Simulation summary

| crystal | symmetry | case | experiment | method | remark | result |
|---|---|---|---|---|---|---|
| antifluorite Rb2Te | Fm-3m | - | Rb2Te (phase not stated): band gap = 3.3 eV | B3LYP | - | computed largest eigenvalue gap in the neighborhood of the Fermi level 3.161 eV; computed energy gap between occupied and unoccupied states 3.161 eV |
| V2CoNiGe2 | P-4m2, #115 | - | - | BLYP | - | largest on-site spin moment 0.531 μ_B |
| ZnCdIn4O8 | F-43m, #216 | - | - | DFT-LDA | - | computed Eg 1.06 eV |
| In2PAs | R3m | - | - | GGA-PBE | - | unit cell dimension a 4.291 angstrom; c 21.04 angstrom; ρ 4.981 g/cm^3; average nearest-neighbor distance 2.606 angstrom; minimum atomic pair distance r_min 2.582 angstrom |
| Pt2AgZn | P4/mmm, #123 | - | - | r²SCAN+SOC | - | electronic DOS in a window of about ±0.4 eV centered on the Fermi energy 0.361 states/eV per atom |
| rosiaite (lead metaantimonate) | - | - | - | GGA-PBE | - | static k value 17.5 |
| GaAlO3 | R-3, #148 | (10-11)-oriented surface, 16.1 Å slab | - | optB88-vdW | doubtful: it includes the strain energy of another functional's geometry | surface formation energy 2.16 J/m2 |
| MnP-type iron monophosphide | Pnma, #62 | neutral C interstitial defect (C_i), supercell of 32 atoms, under iron-rich conditions | - | r2SCAN meta-GGA | doubtful: it includes the strain energy of another functional's geometry | defect formation energy 4.73 eV |
| TiNbO4 | P-421m | neutral Ti-on-Nb antisite, 24-atom cell | - | DFT-LDA | - | average outward relaxation of the first-neighbor shell around the defect -0.020 angstrom; greatest distance moved by any host atom 0.074 angstrom |
| alpha-titanium | - | (0001)-oriented surface, 18.3 Å slab | work function = 4.6 eV ((0001) face) | GGA-PBE | - | vacuum work function 4.45 eV |
| MoSeS (molybdenum sulfide selenide) | - | 2D sheet | - | DFT-LDA | doubtful: the cell and its end members may not have kept one structure | E_mix (reference: MoS2 and MoSe2 sheets of the same type) -3.072 meV/atom |
| SnGeBi4Te8 | C2/m, #12 | 2D sheet, 1 ML | - | r²SCAN+rVV10 | - | average nearest-neighbor distance 3.039 angstrom; vertical height h between the lowest and highest atoms 11.14 angstrom; unit cell dimension a 4.359 angstrom; unit-cell edge length b 7.566 angstrom |
| GaAlAs2 | P3m1, #156 | neutral vacant As site (Va_As) (site 5 of 6), simulation box of 36 atoms | - | r2SCAN meta-GGA | doubtful: the moment doesn't fit the electron count, so bands are partly filled on this k-mesh | net μ_spin per cell 0.875 μ_B; largest on-site spin moment 0.110 μ_B |
| Ti2CN | R-3m | (10-10) surface, 4.3 Å film | - | GGA-PBEsol | - | vacuum work function 4.32 eV |
| Sr2HfTiO6 | Fm-3m | - | - | GGA-PBEsol | - | highest phonon frequency at q = 0 for the cell used in the calculation 855.3 1/cm |
| α′-gallium sesquisulfide | Cc, #9 | (010)-oriented surface, 13.1 Å slab | - | GGA-PBEsol | - | VBM depth below vacuum 6.01 eV |
| Lu2SO2 | Ima2 | - | - | GGA-PBEsol | - | compression modulus 125 GPa |
| HfS3 (hafnium trisulfide) | P21/m, #11 | 2D sheet, 3 monolayers | - | PBE+D3(BJ) | - | conduction band minimum below the vacuum level 4.84 eV |
| TlAlSSe | R3m, #160 | (11-20)-oriented surface, 7.3 Å slab | - | r2SCAN meta-GGA | - | conduction band minimum below the vacuum level 4.22 eV |
| SrSnF4 | R-3m, #166 | S incorporated on the F sublattice (S_F) (next to 3 Sn and 1 Sr), 1/16 substitution | - | GGA-PBEsol | - | computed largest eigenvalue gap in the neighborhood of the Fermi level 2.678 eV; computed energy gap between occupied and unoccupied states 0.000 eV |
| Ti2Sn2MoSe10 | C2, #5 | - | - | r²SCAN+rVV10 | - | computed Eg 0.00 eV |
| Sn3S5Se | R3, #146 | 2D sheet, 3 monolayers | - | GGA-PBE | doubtful | VBM depth below vacuum 6.64 eV |
| Mn2TeSe | R-3m | neutral Te vacancy, 28-atom cell, from the pure elements | - | GGA-PBEsol | - | defect formation energy 2.28 eV |
| HfGeSi4N8 | P1, #1 | - | - | HSE06@PBE | - | computed Eg 3.85 eV |